Calculated properties

O₅Pr₂S₂Sn₂ in I4/mmm by HISS → max. atomic spin moment m_s 1.938 μB
Au₂Br₃IRb₆ in C2 by PET-MAD-S 1.6+D3(BJ) (machine-learned potential) → formation energy -1.44 eV/atom
GaInSe₂ in C2/c by GAM → average volume per atom 32.9 Å3/atom
hexagonal BN, -0.5% uniaxial deformation along [112̄0] by HSE06 hybrid DFT → calculated lowest direct band-gap energy E_dir 5.978 eV; vs experiment: BN (hexagonal (layered), P63/mmc): smallest direct gap = 6.42 eV (film, 300 K, photocurrent excitation spectroscopy)
CdZn3S2Se2 in Amm2 by DFT-LDA → harmonic mean of the directional hole effective masses 0.295 m₀, G_VRH 27.51 GPa, Hill-averaged Young's modulus 73.36 GPa, Hill-averaged Poisson ratio 0.333, v_L (polycrystal) 4.627 km s⁻¹, aggregate shear-wave velocity V_S 2.315 km s⁻¹
Ga₂PSb in R3m, -1.2% isotropic strain within the (0001) plane by r²SCAN+rVV10 → strain-induced change in total energy 3.369 meV per atom, direction-averaged in-plane stress σ_ip (positive for tension) -1.902 GPa
Al₃InP₂Sb₂ in R3m, +0.5% isotropic strain within the (0001) plane by DFT (PBEsol) → calculated lowest direct band-gap energy E_dir 0.396 eV
LaCo3Pd2 in Cmmm, -3% uniaxial strain along [010] by HISS → calculated E_gap 0.00 eV
Ag₂Cu₂In in Cm by DFT-LDA → electronic DOS in a window of about ±0.4 eV centered on the Fermi energy 0.281 states/eV per atom
WMo3S6Te2 in P3m1 by HSE12s → calculated E_gap 0.74 eV
GeO₃Zn in Amm2, +0.8% uniaxial deformation along [010] by PET-OMat-S+D3(BJ) (machine-learned potential) → strain-induced change in total energy 0.564 meV per atom, uniaxial stress (+ tensile, − compressive) 1.534 GPa
Al₇As₄Sb₃ in R3m by DFT-LDA (remark: doubtful: it includes the strain energy of another functional's geometry) → formation energy -0.31 eV/atom
SrCa3N4H2 in P1 by r2SCAN meta-GGA → average nearest-neighbor distance around Ca (CN = 7) 2.449 angstrom
RbMg3ZnPAs2 in Pmm2 by r2SCAN meta-GGA → CBM effective mass 0.26 m₀
ScZrRuPt in F-43m by r2SCAN meta-GGA → formation energy -0.92 eV/atom
KNa2Sc3Se6 in Cm by vdW-DF3-opt2 (remark: doubtful: it includes the strain energy of another functional's geometry) → ΔH_mix relative to KScSe₂ (R3m) and NaScSe₂ (R3m) 10.70 meV per atom
LaO₆PtSb in P312, -0.8% isotropic strain within the (0001) plane by HSE06 hybrid DFT → calculated lowest direct band-gap energy E_dir 4.333 eV
LaSb₂Zn₂Zr in P3̄m1 by r2SCAN meta-GGA → electronic DOS in a window of about ±0.2 eV centered on the Fermi energy 0.540 states/eV per atom, ħω_p (directional average) 3.657 eV, intraband plasma frequency ω_p (E ∥ ab) 3.683 eV, Drude plasma energy ħω_p along the c axis 3.606 eV, direction-averaged resistivity scaling figure of merit (ρ_0λ) 19.03 10⁻¹⁶ Ω m², in-plane ρλ product 18.64 10⁻¹⁶ Ω m²
In3Al2As3Bi2 in R3m by r2SCAN meta-GGA → formation energy -0.23 eV/atom
CaAg5 in F-43m by MACE-MPA-0 (machine-learned potential) → average volume per atom 20.8 Å3/atom
Al₂Cu₂S₃Se in C2, -1% uniaxial deformation along [010] by PET-OMAD-S (machine-learned potential) → average volume per atom 18.8 Å3/atom
CaSSe₂Sr₂ in C2/c by r2SCAN meta-GGA → average volume per atom 28.2 Å3/atom
BeTe₄Zn₃ in P4̄3m, +0.75% isotropic strain within the (111) plane by DFT (PBEsol) → average volume per atom 26.7 Å3/atom
YCuS2 in P3m1 by HSE06 hybrid DFT → calculated lowest direct band-gap energy E_dir 3.154 eV